Task: estimate the DFT (r2SCAN) result for MgZnO2 in R-3m (+1.5% uniaxial strain along [11-20]) (remark: without LO-TO splitting).
Answer: highest Γ-point phonon frequency 630 cm⁻¹

Q: What does DFT (r2SCAN) give for GaAlO3 in R32 (on the lattice of InAlO3)?
A: The theoretical VBM–CBM gap is 3.22 eV.
In experiments on GaAlO3 (alloy, R-3c), the band gap is 6.45 eV (film, XPS energy-loss onset).

Task: estimate the DFT (PBEsol) result for an isolated sheet of InGaS2.
Answer: lowest optical-branch frequency at the BZ center (negative for an imaginary mode) 53.80 cm⁻¹

Task: estimate the DFT (r2SCAN) result for an isolated sheet of NaGaI4 (using the NaAlI4 cell parameters).
Answer: electron affinity 4.98 eV

Task: estimate the DFT (PBEsol) result for PtPdSi2 in Pmc2_1 ((010) biaxial strain, ε = +3.6%).
Answer: theoretical VBM–CBM gap 0.00 eV

Task: estimate the rVV10 result for GaInNAs in R3m (under 2 GPa pressure).
Answer: DOS near EF (about ±0.2 eV) 0.244 states/eV per atom

Q: What does DFT (PBE) give for Ga4AlAs5 in I-4?
A: The formation energy per atom is -0.37 eV atom⁻¹.

Task: estimate the HSE06@PBE result for a sheet of W3S5Se (remark: doubtful).
Answer: electron affinity 3.34 eV

Q: What does DFT (PBE) give for Sr2NdIn in Fm-3m?
A: The unit cell dimension a is 8.467 Å, the density is 4.753 g/cm3 and the mean NN distance is 3.666 Å.

Task: estimate the hybrid DFT (HSE06) result for TiGeSiO6 in P2 (-1% strain applied along the [010] axis).
Answer: theoretical direct gap Eg,dir 6.116 eV

Task: estimate the DFT (PBE) result for Pb2HgSe3 in Immm (remark: doubtful).
Answer: DOS near EF (about ±0.2 eV) 0.105 states/eV per atom

Task: estimate the DFT-LDA result for Hf3NbO8 in Amm2 (remark: doubtful: it includes the strain energy of another functional's geometry).
Answer: formation energy per atom -3.60 eV atom⁻¹

Task: estimate the r²SCAN+D3(BJ) result for CdAl2SnO6 in P-3m1 ((0001) biaxial strain, ε = -0.75%).
Answer: volume per atom 11.6 Å^3/atom

Q: What does DFT (PBEsol) give for WVN2 in P4/mmm (remark: doubtful)?
A: The volume per atom is 9.3 Å^3/atom.

Task: estimate the MACE-MPA-0 (machine-learned potential) result for TiPt3Si3Ge in Pm (+2% [010] uniaxial strain, lateral dimensions fixed).
Answer: energy relative to the unstrained structure 2.886 meV/atom and uniaxial stress (+ tensile, − compressive) 2.933 GPa

Q: What does GFN1-xTB (tight binding) give for Ga3AlN4 in Cm (+2.4% uniaxial strain along [001], other dimensions held)?
A: The energy relative to the unstrained structure is 3.887 meV/atom and the uniaxial stress (+ tensile, − compressive) is 3.961 GPa.